Simulation summary

Task: estimate the evGW0@r2SCAN result for Ge3Si (R3m, #160) ((0001) in-plane biaxial strain of -1%).
Answer: calculated electronic band gap 0.92 eV

Task: estimate the HSE06+D3(BJ) result for VWS3Se (P3m1) (remark: doubtful).
Answer: calculated electronic band gap 0.25 eV

Task: estimate the r2SCAN50 result for HgZnSeS (Cc).
Answer: calculated electronic band gap 3.72 eV

Task: estimate the PBEsol result for In4As2PSb (I-4) (-1% biaxial strain in the (001) plane).
Answer: calculated electronic band gap 0.00 eV

Q: What does DD-r2SCANH give for Cs2Au2ZnHgTe4 (C222)?
A: The calculated electronic band gap is 2.08 eV.

Task: estimate the HSEsol result for Na2LiTl2Br5 (C2/m).
Answer: calculated electronic band gap 3.74 eV

Q: What does HSE06 give for HZO (P-4m2, #115) (P = 2.5 GPa)?
A: The calculated electronic band gap is 5.71 eV.

Q: What does DD-RSH-CAM give for CsKLi2ZrTe4 (P2)?
A: The calculated electronic band gap is 3.11 eV.

Task: estimate the PBEsol result for cadmium orthosilicate (I-42d, #122).
Answer: calculated electronic band gap 1.61 eV

Task: estimate the HSEsol result for Rb2ZrCl6 (R-3) (+3.6% biaxial strain in the (11-20) plane) (remark: doubtful: the cells may differ in a second way, such as a distortion that only some of them made, so their differences needn't come from the stated change).
Answer: calculated electronic band gap 4.83 eV

Task: estimate the r2SCAN+rVV10 result for BaCaNi intermetallic (P2_1/m, #11) (uniaxial strain ∥ [100]: -1%).
Answer: calculated electronic band gap 0.00 eV

Measurements on TiO2 (I41/amd) find a band gap of 3.2 eV (anatase).
Task: estimate the HSE06 result for anatase (titania).
Answer: calculated electronic band gap 3.62 eV